Within HSE06, trigonal ScGaN2 in P3m1 (-3% uniaxial strain parallel to [1-100]) is found to have a calculated smallest direct gap of 3.449 eV, an energy relative to the unstrained cell of 7.024 meV/atom and a uniaxial stress, positive in tension of -5.736 GPa. Within GW (G0W0@r2SCAN), Cs3Bi2Br9 perovskite (biaxial ε∥ = -1.5%, (0001) plane) is found to have a calculated smallest direct gap of 4.232 eV. Measurements on Cs3Bi2Br9 (P-3m1) find a band gap of 2.59 eV (undoped). monoclinic GaNbO4 in C2/m (biaxial ε∥ = -0.75%, (001) plane) was studied in PBEsol, where its calculated smallest direct gap equals 3.882 eV. Within PBEsol, monoclinic Na2Li2SnO4 in C2/m is found to have a calculated smallest direct gap of 2.199 eV. Within LDA, rhombohedral CdAlSbSe in R3m is found to have a calculated smallest direct gap of 0.374 eV. Sc4La3BiO12 in P1 (-1% biaxial strain in the (001) plane) was studied in CAM-B3LYP, where its calculated smallest direct gap equals 7.618 eV. ScVO4 in P2/c (-2.4% uniaxial strain along [010], other dimensions held) was studied in HSE06, where its calculated smallest direct gap equals 3.592 eV. In the lab, unstrained ScVO4 (I41/amd) shows an optical gap of 3.49 eV (77 K, lowest band of the luminescence excitation spectrum). inverse spinel Mg2SnO4 in Imma was studied in sX-LDA, where its calculated smallest direct gap equals 4.125 eV. rhombohedral InAl3P2As2 in R3m (biaxial ε∥ = -1%, (0001) plane) was studied in HSE06, where its calculated smallest direct gap equals 2.542 eV, its energy relative to the unstrained cell equals 2.480 meV/atom and its mean in-plane stress, positive in tension equals -1.753 GPa. tetragonal BaWO4 (biaxial ε∥ = +1%, (001) plane) was studied in DD-r2SCANH, where its calculated smallest direct gap equals 7.957 eV. tetragonal In3GaN4 in I-42m ((001) biaxial strain, ε∥ = +3%, ε⊥ = 0) was studied in B3LYP, where its calculated smallest direct gap equals 0.976 eV. Within MS0, HfOSe in P4/nmm (on the lattice of HfOS) is found to have a calculated smallest direct gap of 0.742 eV. Within HSE06, rhombohedral SiSb2S4 in R-3m is found to have a calculated smallest direct gap of 0.631 eV. Within r2SCAN, In3Ga2B2N7 in R3m is found to have a calculated smallest direct gap of 0.242 eV. titanite-type CaGe2O5 in C2/c (biaxial ε∥ = +1%, (001) plane) was studied in HSE06, where its calculated smallest direct gap equals 4.532 eV. Within optB88-vdW, tetragonal InGaN2 in P-4m2 is found to have a calculated smallest direct gap of 0.430 eV. Measurements on In0.5Ga0.5N (alloy, wurtzite, P63mc) find a band gap of 1.75 eV (film, 295 K, optical absorption).